Computed values

crystal	space group	functional	shear modulus [GPa]	Young's modulus [GPa]	lab value
KLiBaCaH6	F-43m	r2SCAN meta-GGA	22	53	-
CsPdGa2	R-3m	r2SCAN+rVV10	18	47	-
La4O4SeS2	Amm2	r2SCAN meta-GGA	35	93	-
yuanjiangite (AuSn)	-	r2SCAN meta-GGA	23	64	Young's modulus = 71 GPa (resonance)
Sr2Al2O5	Ima2	r2SCAN meta-GGA	64	166	-
Ca3Mg2As2Te2	P-3m1	r2SCAN+rVV10	34	82	-
zinc metal (Zn)	P6_3/mmc	r2SCAN+rVV10	46	117	Zn (hcp, P63/mmc): shear modulus = 43 GPa, Young's modulus = 105 GPa
strontium selenogallate (SrGa2Se4)	Cccm	r2SCAN+rVV10	22	56	-
TiB2O5	P21/c	r2SCAN meta-GGA	127	315	-
SnGe2Si	Pna21	r2SCAN meta-GGA	49	118	-
Ir6Pd2B8Br3	P-1	r2SCAN meta-GGA	22	55	-
Rb2V3O8	P4bm	r2SCAN+U	22	56	-
half-Heusler TaCoSn	-	r2SCAN meta-GGA	96	243	-
Eu2Te4O11	C2/c	r2SCAN meta-GGA	36	87	-
Ti3Ir2SnO	Fd-3m	r2SCAN meta-GGA	87	228	-
Zr2N2Te	P-3m1	r2SCAN meta-GGA	72	186	-
Hg2Mn2O7	Fd-3m	r2SCAN meta-GGA	72	190	-
YbSc4O6	Cmcm	GGA-PBEsol	88	224	-
Ba3Rh2O9	P6_3/mmc	r2SCAN meta-GGA	27	73	-
dicesium telluride (Cs2Te)	Pnma	r2SCAN+rVV10	5	12	-
YHfN2	P4/mmm	r2SCAN meta-GGA	159	383	-
Na2MgSnSi4O12	C2	r2SCAN meta-GGA	68	169	-
CuMgZnInTe4	I-4	r2SCAN+rVV10	19	51	-
γ2-Mn5Al8	R3m	r2SCAN meta-GGA	62	150	-